r²SCAN gives Pd6Cu3Sn in P21/m a calculated band gap of 0.00 eV.

r²SCAN gives rhombohedral AlIn2Ag in R3m a CIE L* of 93, a CIELAB a* of -1, a CIELAB b* of -1 and a CIELAB chroma of 1.

When Y3WB7 (Cmcm) is measured, the volume is 11.91 Å³/atom (diffraction). r²SCAN gives Y3WB7 in Cmcm an atomic volume of 12.0 Å³ per atom.

HSE06 predicts that triclinic C24H24CuN6O8S2 in P-1 has a calculated direct gap E_g^dir of 2.56 eV.